Calculated properties

- CeRu2Si2 in I4/mmm, under uniaxial strain of -3% in the [100] direction: PBEsol calculated band gap 0.00 eV [experiment: unstrained CeRu2Si2 (tetragonal, I4/mmm): band gap 0 eV (a metal, no gap)]
- InSn in Cmme, -3% (100) biaxial strain: PBEsol calculated band gap 0.00 eV [experiment: unstrained InSn (phase not stated): band gap 0 eV (a metal, no gap)]
- CdTaVO6 in Cm: HSEsol calculated band gap 3.44 eV
- Ba2ZrTiO6 in P4/mmm, under uniaxial strain of +3% in the [001] direction: PBEsol0 calculated band gap 3.92 eV [experiment: unstrained Ba2ZrTiO6 (alloy, Pm-3m): band gap 3.3 eV (diffuse reflectance)]
- w-BN in P63mc, +0.8% (11-20) biaxial strain: GFN1-xTB (tight binding) calculated band gap 9.37 eV [experiment: unstrained BN (phase not stated): band gap 6.4 eV (300 K, indirect)]
- SnSb2Te4, sheet, -1.5% biaxial strain in its plane: HSE06@PBE calculated band gap 0.79 eV
- Y4MgZnSe8 in F-43m, 2 GPa: GLLB-SC calculated band gap 1.79 eV
- TlSe-type TlInTe2, shear strain of +1.5% between the [100] and [001] directions: HSE06@PBE calculated band gap 1.03 eV [experiment: unstrained TlInTe2 (I4/mcm): band gap 0.86 eV (indirect)]
- cubic SrTiO3 in Pm-3m: GW (G0W0 from LDA) calculated band gap 3.33 eV [experiment: band gap 3.2 eV (298 K)]
- rosiaite (PbSb2O6), +0.5% (11-20) biaxial strain: r²SCAN0 (remark: doubtful: the step to a band edge, which was taken from another method's bands, may not hold here) calculated band gap 4.26 eV [experiment: PbSb2O6 (P-31m): optical gap 3.54 eV (taking the edge as indirect, at an unstated temperature, by diffuse reflectance, on a powder)]
- Ge2Zr3O10 in R-3m, 2 GPa: PBEsol calculated band gap 1.89 eV
- Pb5Se3Te2 in C2/m, -0.8% (0001) biaxial strain: rev-vdW-DF2 calculated band gap 0.42 eV
- SrSbBr in Fmmm, lattice parameters set to BaSbBr values: revPBE+D3(BJ) calculated band gap 0.00 eV
- rock salt RbBr in Fm-3m: WC calculated band gap 4.30 eV [experiment: band gap 7.2 eV]
- ScF3 in Pm-3m: PBE0 calculated band gap 9.42 eV
- Hg2SeTe in P2: HSE06@PBE calculated band gap 0.77 eV